Simulation summary

orthorhombic GeSi₅C₂ (#25); PBE; volume 15.2 Å^3/atom
trigonal Sn₂TiS₆ (#164), biaxially strained by +1.6% in the (0001) plane; CHGNet 0.3.0+D3(BJ) (machine-learned potential); volume 21.2 Å^3/atom
orthorhombic VLi₂Se₂ (#42), biaxially strained by -2% in the (001) plane; PBEsol; volume 19.7 Å^3/atom
NiP2TiSe6 (C2); vdW-DF-C09; volume 22.2 Å^3/atom
fcc Ti; revPBE; volume 17.8 Å^3/atom [experiment: Ti (P63/mmc): volume = 17.64 Å³/atom (diffraction)]
orthorhombic Al₂ScYN₄ (#47); MACE-MPA-0 (machine-learned potential); volume 11.2 Å^3/atom
ScGaAl2S6 (R3); PBE; volume 18.9 Å^3/atom
orthorhombic SnGeSi₂O₈ (#44), +1.5% uniaxial strain parallel to [010]; AM05; volume 9.5 Å^3/atom
AgInTe2 (R3m), -0.8% biaxial strain in the (11-20) plane; PET-OMAD-S (machine-learned potential); volume 26.3 Å^3/atom [experiment: unstrained AgInTe2 (I-42d): volume = 33.02 Å³/atom (diffraction)]
trigonal In₃NP₂ (#156); r²SCAN; volume 22.2 Å^3/atom
monoclinic In₂CuAuO₄ (#12), -1.6% uniaxial strain parallel to [100]; MACE-MPA-0+D3(BJ) (machine-learned potential); volume 14.6 Å^3/atom
monoclinic GeSi₇ (#6); GFN1-xTB (tight binding); volume 22.3 Å^3/atom
monoclinic IrPtRu₂Si₄ (#6); MACE-MPA-0 (machine-learned potential); volume 14.3 Å^3/atom
orthorhombic Ni₂CoSi₆ (#71), +1.5% uniaxial strain parallel to [100]; PBEsol; volume 12.8 Å^3/atom
monoclinic Al₅Ag (#10); PBE; volume 16.7 Å^3/atom
Pt2Al3 (P-3m1), -1.6% biaxial strain in the (0001) plane; optB86b-vdW; volume 15.8 Å^3/atom